Ta6CN2 (P-31m); r2SCAN; formation energy from the elements: -0.91 eV/atom
Ti3BN (Cmcm, No. 63); PBEsol; formation energy from the elements: -1.16 eV/atom
CsYH4 (P4/nbm); r2SCAN; formation energy from the elements: -0.42 eV/atom
AgMgCdAlS4 (I-4); r2SCAN+rVV10; formation energy from the elements: -1.05 eV/atom
Ta6Ag2N5 (P-3m1, No. 164); LDA; formation energy from the elements: -1.09 eV/atom
Ga2CuLi4SbS8 (P-42m, No. 111); r2SCAN+rVV10; formation energy from the elements: -0.95 eV/atom
PtNi2 (Immm, No. 71); r2SCAN; formation energy from the elements: -0.09 eV/atom
Re4Mo2V3N8 (P-6m2, No. 187); r2SCAN; formation energy from the elements: -0.64 eV/atom
Cu4Ni20W4CsTe4 (P4/mmm, No. 123); r2SCAN+rVV10; formation energy from the elements: -0.09 eV/atom
Zn3AsTe2 (P1, No. 1); r2SCAN+rVV10; formation energy from the elements: -0.35 eV/atom
delta′-LiAl3 (Pm-3m); r2SCAN; formation energy from the elements: -0.08 eV/atom
V3Sr3Ba2O13 (P-3, No. 147); r2SCAN+U; formation energy from the elements: -2.99 eV/atom
CaFe6Al6 (Immm); r2SCAN; formation energy from the elements: -0.24 eV/atom
ZrHf5S8 (Pm, No. 6); r2SCAN; formation energy from the elements: -1.72 eV/atom
cubic perovskite NbKO3; r2SCAN; formation energy from the elements: -2.77 eV/atom; vs experiment: NbKO3 (orthorhombic perovskite, Amm2): formation enthalpy -2.769 eV/atom (powder, 298 K, oxide melt solution calorimetry with thermochemical cycle)
Zn12Cu9CaSr3N3 (P4mm, No. 99); r2SCAN; formation energy from the elements: -0.24 eV/atom